Calculations on monoclinic Cd<sub>6</sub>S<sub>5</sub>Se (space group Cm) (+1% equibiaxial strain in (001)) with PBEsol yield a volume per atom of 25.5 Å³/atom. Calculations on tetragonal Pb<sub>2</sub>SSe (space group P4/mmm) with PET-OMat-S (machine-learned potential) yield a volume per atom of 28.6 Å³/atom. Calculations on monoclinic TiSiC<sub>2</sub> (space group Cm) (-1.2% equibiaxial strain in (001)) with PBE yield a volume per atom of 11.7 Å³/atom. With rev-vdW-DF2, we obtain for trigonal InBN<sub>2</sub> (space group P-3m1) a volume per atom of 13.6 Å³/atom. With WC, we obtain for B1 InN a volume per atom of 12.8 Å³/atom. As measured, InN (P63mc) has a volume of 15.39 Å³/atom (diffraction). Calculations on SnC (space group P63mc) with PET-OMAD-S (machine-learned potential) yield a volume per atom of 15.9 Å³/atom. Calculations on orthorhombic In<sub>4</sub>GaP<sub>2</sub>As<sub>3</sub> (space group Imm2) (+2% equibiaxial strain in (100)) with MACE-MPA-0 (machine-learned potential) yield a volume per atom of 28.0 Å³/atom. Calculations on tetragonal Li<sub>4</sub>SrSe<sub>2</sub>I<sub>2</sub> (space group P4/mmm) with PBEsol yield a volume per atom of 27.5 Å³/atom. With PET-OMat-S+D3(BJ) (machine-learned potential), we obtain for Heusler TiFe<sub>2</sub>Sn a volume per atom of 13.3 Å³/atom. When it is measured, the volume is 13.96 Å³/atom (diffraction). Calculations on Cu4Mn4PAs3 (space group Amm2) (+1% biaxial strain in the (001) plane) with PBEsol (remark: not the ground state) yield a volume per atom of 13.2 Å³/atom. With PET-OMAD-S (machine-learned potential), we obtain for rhombohedral HfZrCN (space group R3m) (+2% equibiaxial strain in (0001)) a volume per atom of 12.3 Å³/atom. Calculations on trigonal TaVCN (space group P3m1) with SevenNet-0 (machine-learned potential) yield a volume per atom of 10.5 Å³/atom. With RPBE, we obtain for zinc blende SiGe a volume per atom of 22.9 Å³/atom. With PET-MAD-S 1.6 (machine-learned potential), we obtain for monoclinic Pt<sub>6</sub>Si<sub>5</sub> (space group P2<sub>1</sub>/m) (-1% axial strain in the [010] direction) a volume per atom of 15.4 Å³/atom. Calculations on SnSi2 (space group P3m1) with r²SCAN yield a volume per atom of 24.7 Å³/atom. Calculations on monoclinic TlTi<sub>5</sub>Se<sub>8</sub> (space group C2/m) (at p = 3 GPa) with LDA yield a volume per atom of 19.0 Å³/atom. In the lab, TlTi5Se8 (C2/m) at ambient pressure shows a volume of 21.22 Å³/atom (diffraction). With rVV10, we obtain for trigonal Mg<sub>2</sub>Bi<sub>2</sub>Te<sub>5</sub> (space group P-3m1) a volume per atom of 35.3 Å³/atom. With SevenNet-0 (machine-learned potential), we obtain for monoclinic Mg<sub>2</sub>LaTaO<sub>6</sub> (space group C2/m) a volume per atom of 13.7 Å³/atom. Calculations on V2WMoS8 (space group Pmm2) (+3% biaxial strain in the (010) plane) with PBE+D3(BJ) yield a volume per atom of 17.6 Å³/atom. Calculations on cubic KLaPbNbO<sub>6</sub> (space group F-43m) (at p = 2.5 GPa) with PBEsol yield a volume per atom of 14.4 Å³/atom. Calculations on monoclinic Sb<sub>4</sub>SeTe<sub>5</sub> (space group Cm) with PET-MAD-S 1.6+D3(BJ) (machine-learned potential) yield a volume per atom of 32.9 Å³/atom. With r2SCAN+D3(BJ), we obtain for trigonal Se (space group P3<sub>2</sub>21) a volume per atom of 27.0 Å³/atom. Experiment gives it a volume of 26.10 Å³/atom (diffraction). With GFN1-xTB (tight binding), we obtain for nevskite (BiSe) (space group P-3m1) (+1% biaxial strain in the (0001) plane) a volume per atom of 26.8 Å³/atom. In the lab, unstrained BiSe (Fm-3m) shows a volume of 26.87 Å³/atom (diffraction). With PBE, we obtain for triclinic Sb<sub>4</sub>O<sub>5</sub>S<sub>5</sub> (space group P-1) a volume per atom of 23.6 Å³/atom.